DFT results

Ba₂CuAgGe₆ (Amm2) by r²SCAN -> average DOS within approximately ±0.2 eV of the Fermi level 0.221 states/eV per atom
Cd₅Se₃Te₂ (R3m), -0.75% uniaxial deformation along [0001] by HSE -> theoretical E_g 1.02 eV [expt.: CdSe0.6Te0.4 (hexagonal, P63mc): band gap = 1.55 eV (film, optical absorption)]
La₂N (P4/mmm) by SevenNet-0 (machine-learned potential) -> compression modulus 59 GPa
Y₂RuZn₂ (I4/mmm), lattice fixed to that of Sc₂RuZn₂ by BEEF-vdW -> average DOS within approximately ±0.2 eV of the Fermi level 0.404 states/eV per atom
In₂GaAsSb₂ (P3m1), (0001) plane strained biaxially by +1.5% by HSEsol -> theoretical E_g 0.00 eV
GeGa₂O₄ (Ama2), (010) plane strained biaxially by -1% by GFN1-xTB (tight binding) -> volume 15.4 Å³/atom
AlPdAu6 (I4/mmm) by EAM (force field) (remark: without LO-TO splitting) -> maximum zone-center phonon frequency (no LO-TO splitting) 231 1/cm
PbSn₂ZnS₄ (Cm) by PET-MAD-S 1.6 (machine-learned potential) (remark: without LO-TO splitting) -> maximum zone-center phonon frequency (no LO-TO splitting) 319 1/cm